DFT results

| crystal | space group | system | theory | calculated band gap [eV] | measured |
|---|---|---|---|---|---|
| LaScO3 | R-3c | on the lattice of LaLuO3 | HSE06 hybrid DFT | 5.47 | unstrained LaScO3 (Pnma): band gap 6.0 eV (onset of optical conductivity) |
| TiW2ZrSi4 | Pm | -0.75% isotropic strain within the (001) plane | DFT (PBE) | 0.00 | - |